With PET-OMat-S (machine-learned potential), we obtain for Cd3Hg3Se5Te (P3m1, No. 156) a volume of 31 Å3/atom.
Calculations on ferrous pyrophosphate (Fe2P2O7) (C2/m, No. 12) with DFT-PBEsol yield a volume of 11 Å3/atom. As measured, Fe2P2O7 (P21/c) has a volume of 10.37 Å³/atom (296 K, diffraction).
Calculations on selenium (Se) (I4/mmm, No. 139) with rev-vdW-DF2 (remark: doubtful) yield a volume of 25 Å3/atom. Experiment gives Se (P21/c) a volume of 28.47 Å³/atom (173 K, diffraction).
With DFT (LDA), we obtain for RuPt (P4/mmm) a volume of 14 Å3/atom.
Calculations on Cs2Sr2PBi (P4mm, No. 99) with DFT-r2SCAN yield a volume of 45 Å3/atom.
Calculations on silicon diselenide (SiSe2) (Ibam, No. 72) (at 6 GPa) with SevenNet-l3i5+D3(BJ) (machine-learned potential) (remark: doubtful: it relaxed to a cell whose proportions differ from the given one's by over 8%) yield a volume of 22 Å3/atom. As measured, SiSe2 (Ibam) at ambient pressure has a volume of 28.28 Å³/atom (diffraction).
Calculations on W3Ti (P4/mmm, No. 123) with TM yield a volume of 16 Å3/atom.
Calculations on Hg8S6TeSe (Pm, No. 6) with MACE-MPA-0 (machine-learned potential) yield a volume of 29 Å3/atom.
With rev-vdW-DF2, we obtain for PdCuMg2 (P4/mmm) a volume of 16 Å3/atom.
With PET-OMat-S (machine-learned potential), we obtain for cubic perovskite BaMoO3 (Pm-3m, No. 221) (+0.5% uniaxial strain along [001]) a volume of 14 Å3/atom.
With rVV10, we obtain for gallium selenide (GaSe) (C2/m, No. 12) a volume of 26 Å3/atom. Experiment gives GaSe (P63/mmc) a volume of 24.24 Å³/atom (diffraction).
Calculations on InGa2B2P5 (R3m) (at 1.5 GPa) with SevenNet-0 (machine-learned potential) yield a volume of 17 Å3/atom.